{"compound": "hexagonal intermetallic CoAg", "space_group": "P6̄m2", "system": "under uniaxial strain of -1.2% in the [112̄0] direction", "method": "SevenNet-0 (machine-learned potential)", "V/N [Å3/atom]": 14.5}
{"compound": "tetragonal ordered Si₀.₅Ge₀.₅O₂", "space_group": "I4₁md", "system": "under uniaxial strain of -2% in the [001] direction", "method": "r²SCAN", "V/N [Å3/atom]": 8.5}
{"compound": "ferroelectric LiNbO3", "space_group": "R3c", "system": "started as R3c", "method": "MACE-MPA-0 (machine-learned potential)", "V/N [Å3/atom]": 11.2, "observed": "volume = 10.62 Å³/atom (293 K, diffraction)"}
{"compound": "orthorhombic Ga₃AsSb₂", "space_group": "Imm2", "system": "under uniaxial strain of -0.5% in the [010] direction", "method": "PET-OMAD-S (machine-learned potential)", "V/N [Å3/atom]": 26.4}
{"compound": "trigonal Cd₂AsCl", "space_group": "P3m1", "system": "at 3 GPa", "method": "PBEsol", "V/N [Å3/atom]": 24.7}
{"compound": "cubic strontium disilicide", "method": "r²SCAN", "V/N [Å3/atom]": 23.3, "observed": "volume = 23.26 Å³/atom (diffraction)"}
{"compound": "rhombohedral yttrium scandium indium nitride YSc₂In₂N₅", "space_group": "R3m", "method": "MACE-MPA-0 (machine-learned potential)", "V/N [Å3/atom]": 12.7}
{"compound": "ZrS2", "space_group": "Pca21", "method": "r²SCAN", "V/N [Å3/atom]": 20.2}
{"compound": "K5AgSe3", "space_group": "P-62m", "system": "+1.5% biaxial strain in the (0001) plane", "method": "PET-OMat-S (machine-learned potential)", "V/N [Å3/atom]": 38.9}
{"compound": "SnZn3Te4", "space_group": "P4/mmm", "system": "at 4 GPa", "method": "PBE", "V/N [Å3/atom]": 24.5}
{"compound": "orthorhombic SnPbSSe", "space_group": "Amm2", "system": "at 6 GPa", "method": "r²SCAN", "V/N [Å3/atom]": 23.9}
{"compound": "wurtzite BeTe", "space_group": "P63mc", "method": "PBE", "V/N [Å3/atom]": 22.8}
{"compound": "monoclinic SnSi₅C₆", "space_group": "C2", "system": "under biaxial strain of +1.6% in the (100) plane", "method": "PBEsol", "V/N [Å3/atom]": 11.4}
{"compound": "VW2NbS8", "space_group": "Pmm2", "system": "+0.75% biaxial strain in the (010) plane", "method": "PBE+D3(BJ)", "V/N [Å3/atom]": 17.7}
{"compound": "hexagonal terbium chromium silicide TbCr₆Si₆", "space_group": "P6/mmm", "method": "PBE", "V/N [Å3/atom]": 13.4}
{"compound": "hexagonal MoSnSe₂S₂", "space_group": "P6̄m2", "method": "PBE+D3(BJ)", "V/N [Å3/atom]": 20.6}